PBEsol run on half-Heusler PtTiGe in F-43m, cubic finished: volume = 17 Å³/atom
r2SCAN run on Ta2Ti4CN2 in C2 finished: volume = 13 Å³/atom
WC run on ZrLiCsF6 in P312, trigonal finished: volume = 19 Å³/atom
LDA run on ordered Ba0.5Sr0.25Ca0.25Te in I4/mmm, tetragonal finished: volume = 37 Å³/atom
PBEsol run on Bi2FeBa3O9 in P-3m1, trigonal, at 6 GPa finished: volume = 14 Å³/atom
r2SCAN run on SnHf3 in Pm-3m, cubic finished: volume = 22 Å³/atom
r2SCAN run on Au2SrBa4S7O in Cm, monoclinic finished: volume = 27 Å³/atom
r2SCAN run on ordered MgAs0.5P3.5 in P1, triclinic, -1% biaxial strain in the (001) plane finished: volume = 20 Å³/atom
PET-OMat-S (machine-learned potential) run on Ti6O in P-31m, +2.4% uniaxial strain along [0001] finished: volume = 16 Å³/atom [lab value: unstrained Ti6O (P-31m): volume = 15.43 Å³/atom (diffraction)]
r2SCAN+D3(BJ)-ATM run on Rb2TeCl4I2 in I4/mmm, tetragonal, at 4.5 GPa finished: volume = 29 Å³/atom
HSE06 run on SnAg2H6 in P-3m1, trigonal (remark: doubtful: it relaxed to a cell whose proportions differ from the given one's by over 8%) finished: volume = 15 Å³/atom
HSE06 run on AuMo2C in R-3m, rhombohedral finished: volume = 14 Å³/atom
PBEsol run on AlBN2 in R3m, rhombohedral, at 6 GPa finished: volume = 8 Å³/atom
HSE06 run on In2NiIrMg4 in P-6m2, hexagonal finished: volume = 19 Å³/atom
PBEsol run on ZnIrHfMg in F-43m, cubic finished: volume = 16 Å³/atom
r2SCAN run on Au2BaO4 in I41/a, tetragonal, +1.2% uniaxial strain along [001] finished: volume = 15 Å³/atom [lab value: unstrained Au2BaO4 (I41/a): volume = 15.14 Å³/atom (diffraction)]
r2SCAN run on Ir3V in P63/mmc, hexagonal finished: volume = 14 Å³/atom [lab value: Ir3V (Pm-3m): volume = 13.85 Å³/atom (diffraction)]
r2SCAN run on Ba4O3 in P-43m, cubic finished: volume = 32 Å³/atom
r2SCAN run on CuPt-ordered In0.5Al0.5P finished: volume = 23 Å³/atom
PBEsol run on SnCeMg in I4/mmm, tetragonal, +3% biaxial strain in the (100) plane finished: volume = 27 Å³/atom
r2SCAN run on Pd2Nb5Hf in Immm, orthorhombic finished: volume = 18 Å³/atom
r2SCAN run on In6P3Sb2As in C2/m, monoclinic finished: volume = 24 Å³/atom
r2SCAN run on AlScCO in P63mc, hexagonal, -1.6% uniaxial strain along [1-100] finished: volume = 12 Å³/atom [lab value: unstrained AlScCO (R-3m): volume = 11.55 Å³/atom (293 K, diffraction)]
LDA run on Cd4SbAsI2 in I-4, tetragonal finished: volume = 34 Å³/atom